Computed values

## Ti₃PdAl₂ (Cmmm, #65), (100) face, 9.5 Å thin film
hybrid DFT (HSE06) results
calculated bandgap: 0.00 eV

## RhAsP (P2₁/c, #14), (001) face, 8.2 Å thin film
DFT (LDA) results
calculated bandgap: 0.00 eV

## MgGa₂Te₄ (R-3m, #166)
r2SCAN+D3(BJ) results
calculated bandgap: 0.30 eV

## Cs₄Ag₂PAs (Amm2, #38)
hybrid DFT (HSE06) results
calculated bandgap: 1.65 eV

## RhPCl₂ (P3m1, #156), 2D slab, layer count 1
HSE06+D3 results
calculated bandgap: 3.25 eV

## HfZr₂Ag, (110) surface slab, approx. thickness 9 Å, Nb instead of the outermost Zr
hybrid DFT (HSE06) results
calculated bandgap: 0.00 eV

## RbCaBrI₂ (P2₁/m, #11)
HISS results
calculated bandgap: 5.38 eV

## CoSe₂ (Fd-3m, #227), (001) face, 9.6 Å thin film
DFT-PBEsol results
calculated bandgap: 0.00 eV
expt.: bulk CoSe2 (pyrite, Pa-3): band gap 0 eV (a metal, no gap)

## Mg₄Pd₃Au (R-3m, #166), (11-20) face, 11.2 Å thin film
hybrid DFT (HSE06) results
calculated bandgap: 0.00 eV

## Sr₂CaIr (Pnma, #62), (010) face, 4.8 Å thin film
hybrid DFT (HSE06) results
calculated bandgap: 0.00 eV

## CuAlSSe (Cc)
DFT (LDA) results
calculated bandgap: 1.25 eV

## V2IrC, (11-20) film, about 7 Å thick (on the ordered crystal's own axes), with Ru for the outermost Ir
hybrid DFT (HSE06) results
calculated bandgap: 0.00 eV

## Y₆Bi₅Te (C2/m, #12)
hybrid DFT (HSE06) results
calculated bandgap: 0.00 eV

## Sc₂S₃ (R-3c, #167), (10-10) face, 7.4 Å thin film
hybrid DFT (HSE06) results
calculated bandgap: 2.75 eV
expt.: bulk Sc2S3 (Fddd): band gap 2.78 eV

## MgScGa (P-62m), (10-10) surface, 18.1 Å film
DFT (r2SCAN) results
calculated bandgap: 0.00 eV

## ZnSe (Pmmn, #59)
hybrid DFT (HSE06) results
calculated bandgap: 2.36 eV
expt.: ZnSe (zincblende, F-43m): band gap 2.71 eV (300 K)

## CsBr3 (R-3m), (11-20) surface, 12.8 Å film
DFT (LDA) results
calculated bandgap: 1.83 eV

## TiIrNi2Ge2 (P4mm)
hybrid DFT (HSE06) results
calculated bandgap: 0.00 eV

## Y₆Rh₅Cu (Cmmm, #65), (010) face, 14.3 Å thin film
HISS results
calculated bandgap: 0.00 eV

## Pd₈SbP₂ (C2/m, #12), (100) face, 3.5 Å thin film
DFT (r2SCAN) results
calculated bandgap: 0.00 eV

## MgSnN₂ (Pna2₁, #33), (100) face, 14.8 Å thin film
HISS results
calculated bandgap: 1.84 eV
expt.: bulk MgSnN2 (alloy, Fm-3m): band gap 2.3 eV

## Mg2SSe (Pmmn), (010) surface, 10.6 Å film
SCAN results
calculated bandgap: 2.64 eV

## Y2Ga4ScAlN8 (Amm2)
N12 results
calculated bandgap: 1.61 eV

## In3Al2N4As (R3m), (11-20) surface, 5.3 Å film
SCAN+rVV10 results
calculated bandgap: 0.45 eV

## Cu₂Sb₂Se₅ (C2/m, #12), 2D slab, layer count 1
HSE06+D3(BJ) results
calculated bandgap: 0.00 eV

## Fe₇Co₂ (P-3m1, #164)
PBEsol+DMFT results
calculated bandgap: 0.00 eV

## Cu4Ge2S2Te3Se (P1)
DFT (LDA) results
calculated bandgap: 0.00 eV

## NiCu₃Al₃ (R3m, #160)
HSEsol results
calculated bandgap: 0.00 eV

## YRhPdZn (F-43m, #216), (110) face, 6.8 Å thin film
DFT (LDA) results
calculated bandgap: 0.00 eV

## As₂SSe₂ (R-3m, #166), 2D slab, thickness of 3 layers
DFT (LDA) results
calculated bandgap: 0.51 eV
expt.: bulk As2SSe2 (amorphous): optical gap 1.94 eV

## TiSi (Cmcm, #63), (010) face, 9.3 Å thin film
hybrid DFT (HSE06) results
calculated bandgap: 0.00 eV
expt.: bulk TiSi (Pnma): band gap 0 eV (metallic, no gap)

## InAl2NP2 (I-4m2), (100) surface, 5.6 Å film
TASK results
calculated bandgap: 0.70 eV